Calculated properties

tetragonal YSc4AlN6 (P4mm), (001) biaxial strain, ε = +1%; PBEsol; energy relative to the unstrained structure: 2.522 meV/atom; average in-plane stress (tensile positive): 3.741 GPa
cubic perovskite KMnF3 (Pm-3m); r2SCAN (remark: not the ground state); Poisson's ratio (Voigt–Reuss–Hill average): 0.311; polycrystalline P-wave velocity: 5.856 km/s; polycrystalline transverse sound velocity: 3.066 km/s; θD from elastic constants: 417.3 K; vs experiment: Poisson's ratio 0.294 (cubic perovskite, 298 K, Hill average of single-crystal elastic constants, ultrasonic pulse), longitudinal speed of sound 5.581 km/s (perovskite, single crystal, 298 K, Hill average of single-crystal constants, ultrasonic pulse), transverse speed of sound 3.014 km/s (perovskite, single crystal, 298 K, Hill average of single-crystal constants, ultrasonic pulse), Debye temperature 418 K (295 K, from elastic constants)
hexagonal Mn4HgPb (P-6m2), (10-10) biaxial strain, ε = -2.4%; WC; net magnetic moment μ: 0.07 μB/atom
ordered Sb2Se1.5Te1.5, sheet, +1.5% uniaxial strain along the shortest lattice vector; LAK; ionization potential (IP): 5.25 eV
hexagonal Sc6FeTe2 (P-62m); LDA; mean density of states in a window of roughly ±0.2 eV centred on EF: 1.087 states/eV per atom
trigonal ordered Mg0.5Zn0.5O (P3m1), under uniaxial strain of -0.8% in the [0001] direction; rigid-ion Morse (force field); energy relative to the unstrained structure: 0.153 meV/atom; σ (uniaxial, tension positive): -0.516 GPa
rhombohedral LuAl3O6 (R3); SevenNet-l3i5 (machine-learned potential); elastic constant C44: 98.67 GPa; Poisson's ratio (Voigt–Reuss–Hill average): 0.275; polycrystalline P-wave velocity: 7.373 km/s; polycrystalline transverse sound velocity: 4.108 km/s; θD from elastic constants: 637.7 K
wurtzite AlAs, (10-10) biaxial strain, ε = -2%; PBE0; calculated Eg: 2.81 eV; vs experiment: unstrained AlAs (F-43m): band gap 2.16 eV (298 K)
orthorhombic ordered Ta0.5Nb0.5P (Imm2); PBEsol; E_f: -1.05 eV/atom
hexagonal LaRu3Si2 (P6/mmm); PBEsol; volume per atom: 16.3 Å³/atom; vs experiment: LaRu3Si2 (P63/m): volume 16.55 Å³/atom (diffraction)
Pb2HgSn2Te5 (P4mm), +1% biaxial strain in the (001) plane; PBEsol; volume per atom: 31.0 Å³/atom
TlSe-type InTlTe2 (I4/mcm); PBEsol; E_f: -0.11 eV/atom